First-principles data

Crystal & Space group & Case & Method & Remark & Volume [Å3/atom] & experiment \\
\hline
CuI & P-3m1 & - & vdW-DF3-opt1 & - & 25 & CuI (F-43m): volume = 27.74 Å³/atom (diffraction) \\
monoclinic NaSr2LaSe4 & P2/m & - & HISS & - & 29 & - \\
monoclinic Sb4Se3Te3 & Cm & - & r2SCAN+D3(BJ) & - & 30 & - \\
monoclinic InAl3AsSb3 & Cm & 2 GPa & r2SCAN & - & 28 & - \\
Hf2Ti3Ir & R-3m & - & MACE-MPA-0 (machine-learned potential) & - & 18 & - \\
monoclinic AcLaTl2Se2S2 & P2/m & - & r2SCAN+SOC & - & 32 & - \\
Au3BiS4 & I-42m & - & rev-vdW-DF2 & - & 25 & - \\
hexagonal MnMoN2 & P6_3/mmc & - & HSE06 & not the ground state & 10 & - \\
monoclinic Br2ICl & C2/m & (001) biaxial strain, ε = +1.5% & rVV10 & doubtful: it relaxed to a cell whose proportions differ from the given one's by over 8% & 33 & - \\
gamma′-TaCo3 & - & (111) biaxial strain, ε = +2.4% & LAK & - & 13 & unstrained TaCo3 (Pm-3m): volume = 12.36 Å³/atom (diffraction) \\
tetragonal InGa3Sb4 & I-42m & - & PET-OMAD-S+D3(BJ) (machine-learned potential) & - & 29 & - \\
monoclinic Na4H4TeS3 & Cm & - & BLYP+D3 & - & 19 & - \\
cubic PdCu2Al & F-43m & - & PBEsol & - & 13 & - \\
rhombohedral Al4N3As & R-3m & - & r2SCAN+rVV10 & - & 11 & - \\
alpha-quartz GeO2 & P3_121 & (0001) biaxial strain, ε = +1.5% & PBEsol & - & 14 & unstrained GeO2 (P3121): volume = 13.54 Å³/atom (298 K, diffraction) \\
chalcopyrite CuInTe2 & - & (110) biaxial strain, ε = -1.5% & PET-OMAD-S (machine-learned potential) & - & 29 & unstrained CuInTe2 (I-42d): volume = 29.33 Å³/atom (diffraction) \\